NaAgF2 [#11], +2% axial strain in the [100] direction by DFT (LDA) -> volume 13 Å³ per atom
Bi3SbTe4Br4 [#8] by MACE-MPA-0+D3(BJ) (machine-learned potential) -> volume 35 Å³ per atom
ordered GaAs0.5P0.5 [#65] by PBEsol0+SOC -> volume 22 Å³ per atom
TiTaMnNi [#216] by rev-vdW-DF2 -> volume 14 Å³ per atom
Ga2AlN3 [#119] by DFT (r2SCAN) -> volume 11 Å³ per atom
ordered AlP0.4Sb0.6 [#119] by DFT (PBEsol) -> volume 25 Å³ per atom
W4Si3Ge5 [Imm2], at 5 GPa by DFT (r2SCAN) -> volume 14 Å³ per atom
NiZrF6 [#225], +1.5% equibiaxial strain in (001) by DFT (r2SCAN) -> volume 16 Å³ per atom
MgGeP2 [#122], +2% equibiaxial strain in (100) by HISS+SOC -> volume 22 Å³ per atom
ZrNiCdAl [#187] by DFT (PBEsol) -> volume 17 Å³ per atom
AlB3P2Sb2 [Cmm2] by DFT (LDA) -> volume 16 Å³ per atom
InGaO3 [#161] by DFT (r2SCAN) -> volume 11 Å³ per atom [measured: InGaO3 (P63/mmc): volume = 11.42 Å³/atom (diffraction)]
TlAlPAs [#115] by DFT (LDA) -> volume 24 Å³ per atom
LiZrPtGa [#216] by PET-OMat-S+D3(BJ) (machine-learned potential) -> volume 15 Å³ per atom
Pd3CuZn2 [#123] by HSE12s -> volume 14 Å³ per atom
ordered Sn0.25Ge0.125Si0.625 [#156] by DFT (LDA) -> volume 23 Å³ per atom